First-principles data

MgFeCuAs₂ [P3m1]; r²SCAN; density: 5.50 g/cm3; E_compound − E_competing phases: 83 meV per atom; cohesive energy: 3.44 eV/atom; density of states at the Fermi energy: 0.28 per eV per atom
HfFe₄P₂ [P4₂/mnm]; r²SCAN; density: 8.70 g/cm3; E_compound − E_competing phases: 7 meV per atom; cohesive energy: 5.11 eV/atom; density of states at the Fermi energy: 0.56 per eV per atom
Sc5Si3 [I4/mcm]; r²SCAN; ΔEf: -0.74 eV/atom [lab value: Sc5Si3 (P63/mcm): formation enthalpy = -719.1 kJ/mol, or -0.9316 eV/atom (solute-solvent drop calorimetry at 1473 K)]
Mg₂AsBr [I4̄2d]; r²SCAN; ΔEf: -0.97 eV/atom
PtSi₂P₄ [P3]; r²SCAN+rVV10; net magnetization: 0.00 μ_B/atom
MnFe6(PO4)8 [P1]; r²SCAN+U; density: 3.51 g/cm3
Sc₃ZrO₆ [P2₁/m]; r²SCAN; incompressibility: 200 GPa
MnScTiO₅ [Cc]; r²SCAN+U; net magnetization: 0.00 μ_B/atom
W₂MoO₇ [P1]; r²SCAN+U+rVV10; density: 8.19 g/cm3; E_compound − E_competing phases: 33 meV per atom
Ni₂AlZr₂N₅ [R3m]; r²SCAN; volume: 11.6 Å³ per atom
YSe₂F [C2]; r²SCAN+rVV10; net magnetization: 0.00 μ_B/atom
Ti3WN6 [Pm]; r²SCAN; calculated band gap Eg: 0.00 eV